EAM (force field) run on L10 PdNi (P4/mmm) finished: volume = 13.1 Å3/atom
DFT (PBEsol) run on SrMg2CO (P3m1), -1.6% (10-10) biaxial strain finished: volume = 15.1 Å3/atom
PET-OMat-S (machine-learned potential) run on La5LuO9 (P3m1) finished: volume = 16.0 Å3/atom
PET-OMAD-S (machine-learned potential) run on marcasite-type FeSe2 (Pnnm) finished: volume = 15.9 Å3/atom; vs measured: volume = 16.61 Å³/atom (diffraction)
CHGNet 0.3.0 (machine-learned potential) run on HfNb3O8 (Pmm2) finished: volume = 11.2 Å3/atom
MACE-MPA-0+D3(BJ) (machine-learned potential) run on ScGa2AlO6 (R3) finished: volume = 9.9 Å3/atom
EAM (force field) run on Ti2WMoAl12 (P4/mmm) (remark: doubtful: it relaxed to a cell whose proportions differ from the given one's by over 8%) finished: volume = 16.9 Å3/atom
SevenNet-l3i5 (machine-learned potential) run on CsCu3O2 (P-3m1) finished: volume = 21.9 Å3/atom; vs measured: volume = 21.65 Å³/atom (diffraction)
Vashishta (force field) run on 2H-SiC (P63mc), +1.5% (0001) biaxial strain finished: volume = 10.4 Å3/atom; vs measured: unstrained SiC (P63mc): volume = 10.34 Å³/atom (diffraction)
DFT (PBEsol) run on MnCoAl2 (P4/mmm) finished: volume = 11.8 Å3/atom
vdW-DF-cx run on OsGa3 (P42/mnm) finished: volume = 18.1 Å3/atom
SevenNet-l3i5 (machine-learned potential) run on WTi3O8 (C222), -1.5% biaxial strain in the (010) plane finished: volume = 12.3 Å3/atom
DFT (PBE) run on tetragonal HfO2, +1% strain applied along the [001] axis finished: volume = 11.3 Å3/atom; vs measured: unstrained HfO2 (P21/c): volume = 11.53 Å³/atom (diffraction)
rigid-ion Morse (force field) run on ordered Sn0.5Ge0.5O2 (P-421m) finished: volume = 10.6 Å3/atom
DFT (PBEsol) run on HfZr5N6 (C2/m) finished: volume = 11.7 Å3/atom
DFT (PBE) run on ScMn6P4 (P-6m2) finished: volume = 12.2 Å3/atom
DFT (PBE) run on Ag4In7Sn (P-43m) finished: volume = 24.9 Å3/atom
rev-vdW-DF2 run on 2H-WSe2, at 2 GPa finished: volume = 19.8 Å3/atom; vs measured: WSe2 (P63/mmc) at ambient pressure: volume = 20.26 Å³/atom (diffraction)
DFT (PBEsol) run on SiGe2N4 (P21/m) finished: volume = 11.9 Å3/atom
PET-OMAD-S (machine-learned potential) run on InGaPSb (Pm), -2.25% strain applied along the [100] axis finished: volume = 26.6 Å3/atom
PET-OMAD-S (machine-learned potential) run on ZrAlC2 (P4/mmm) finished: volume = 11.5 Å3/atom
DFT (PBEsol) run on ordered Mg0.5Cd0.5Te (P-4m2), -1.2% strain applied along the [001] axis finished: volume = 33.7 Å3/atom
DFT-LDA run on Cd3HgTe4 (P-43m), +2% biaxial strain in the (001) plane finished: volume = 33.6 Å3/atom
PET-OMat-S (machine-learned potential) run on nitratine (NaNO3) (R-3c) finished: volume = 13.0 Å3/atom; vs measured: volume = 12.48 Å³/atom (293 K, diffraction)
DFT (PBE) run on Ho3Cr3B7P (Pmm2) finished: volume = 11.8 Å3/atom
DFT (PBEsol) run on ScGaAl4N6 (Cm) finished: volume = 11.2 Å3/atom
DFT (PBEsol) run on β-brass (CuZn) (Pm-3m) finished: volume = 12.3 Å3/atom; vs measured: volume = 12.77 Å³/atom (diffraction)
r2SCAN meta-GGA run on Ta4WTiC6 (C2/m), +2.4% (100) biaxial strain finished: volume = 11.2 Å3/atom
DFT (PBEsol) run on CuRuCoNi (F-43m) finished: volume = 11.7 Å3/atom
r2SCAN meta-GGA run on CdHg3Zn2Te6 (P3m1) finished: volume = 33.2 Å3/atom
PET-OMAD-S (machine-learned potential) run on TlAlO2 (Fd-3m) finished: volume = 16.0 Å3/atom; vs measured: TlAlO2 (R-3m): volume = 14.90 Å³/atom (diffraction)
PET-MAD-S 1.6+D3(BJ) (machine-learned potential) run on NaLuS2 (R-3m), +4.5% strain applied along the [1-100] axis finished: volume = 21.6 Å3/atom; vs measured: unstrained NaLuS2 (R-3m): volume = 21.69 Å³/atom (300 K, diffraction)